Li2MgPb (Fm-3m, No. 225) / PW91 (remark: doubtful) / N(E) within ~0.4 eV of EF 0.226 states/eV per atom
Co2Fe4MnPt (P4/mmm, No. 123) / optB88-vdW / N(E) within ~0.4 eV of EF 1.067 states/eV per atom / spin polarisation near the Fermi level -25.80 % / largest local magnetic moment (spin contribution) 2.687 Bohr magnetons
ordered WS0.5Se0.5Te (P3m1, No. 156), Te(W)^0 center (next to 3 S and 3 Te), 24-atom supercell, referenced to the pure elements / optB88-vdW (remark: doubtful: it includes the strain energy of another functional's geometry) / formation energy 4.25 eV
Al2CoNi (P4/mmm, No. 123), (110) face, 6.1 Å thick film / SevenNet-l3i5 (machine-learned potential) / γ_surf 1.61 J/m²
ordered In0.5Ga0.5P0.5As0.5 (Pmn21, No. 31), (100) face, 8.3 Å thick film / DFT (LDA) (remark: doubtful: it includes the strain energy of another functional's geometry) / γ_surf 0.75 J/m²
Ti2NbN3 (Immm), (010) surface, 8.6 Å film / DFT-PBE / work function Φ 2.84 eV
GaAlN2 (P3m1) / DFT-PBEsol / cell length a 3.146 Å / c 5.095 Å
TaSSe (P63mc), sheet, 1 layer / vdW-DF-C09 / N(E) within ~0.2 eV of EF 0.815 states/eV per atom
ordered Sn0.8Ge0.2Se0.2Te0.8 (R3m, No. 160), (11-20) face, 4.4 Å thick film / DFT (LDA) / electron affinity χ 4.15 eV
SbTe2I (Pmma), (001) surface, 5.7 Å film / DFT-PBEsol / work function Φ 5.15 eV
ordered Sn0.125Si0.375Ge0.5 (P3m1, No. 156), As(Ge) center (site 2 of 4), 1 out of 16 / DFT (LDA) / N(E) within ~0.4 eV of EF 0.140 states/eV per atom
monoclinic ZrO2 (P21/c), (001) surface, 10.4 Å film / HSE06@PBE / ionization potential (IP) 8.25 eV
MoSSe (P-6m2, No. 187), Ta(Mo) center (next to 6 Se), 1 out of 8 / rev-vdW-DF2 / calculated largest eigenvalue gap in the neighborhood of the Fermi level 0.388 eV / calculated energy of the lowest unoccupied state relative to the highest occupied state 0.000 eV; vs expt.: MoSSe (Janus 1H monolayer, P3m1): optical gap 1.75 eV (monolayer, 77 K, photoluminescence)
hcp Fe (P63/mmc, No. 194), (0001) face, 5.7 Å thick film / DFT-PBEsol (remark: doubtful: it includes the strain energy of another functional's geometry) / γ_surf 3.27 J/m²; vs expt.: Fe (phase not stated): mean surface energy 1.95 J/m² (solid-vapor surface)
SiGe3C4 (P-43m) / GFN1-xTB (tight binding) / speed of sound (shear waves, polycrystal) 4.792 km s⁻¹ / elastic Debye temperature θD 688.6 K
HgAlInS2Se2 (C2), neutral Hg vacancy, 35-atom cell, from the pure elements / PET-OMat-S (machine-learned potential) / formation energy 2.38 eV